First-principles data

Sn3 Zr5 (space group P63/mcm)
functional: revPBE
unit-cell parameter a: 8.580 Å
unit-cell parameter c: 5.834 Å
expt.: a = 8.461 Å (Mn5Si3 type)

Bi2 O5 Sr2 (space group Pnma)
functional: BLYP
unit-cell parameter a: 15.362 Å
b lattice parameter: 6.274 Å
unit-cell parameter c: 7.838 Å
expt.: a = 14.293, b = 6.172, c = 7.651 Å (XRD, on the paper's own axes)

tugarinovite (molybdenum dioxide)
functional: SCAN
unit-cell parameter a: 5.530 Å
b lattice parameter: 4.868 Å
unit-cell parameter c: 5.632 Å
beta: 120.15 degrees
expt.: a = 4.86, c = 2.79 Å (distorted rutile, rutile-type subcell of distorted structure, on the paper's own axes)

calcite-type iron borate (space group R-3c)
functional: LDA
unit-cell parameter a: 4.419 Å
unit-cell parameter c: 13.357 Å
expt.: a = 4.626, c = 14.493 Å (rhombohedral calcite structure, single crystal)